Computed values

Q: What does r2SCAN give for Pd3In2P [Cmcm]?
A: The mean atomic volume is 17.9 Å³/atom.

Q: What does r2SCAN give for B2 ScCo?
A: The mean atomic volume is 15.4 Å³/atom.
Experiment gives ScCo (Pm-3m) a volume of 15.55 Å³/atom (diffraction).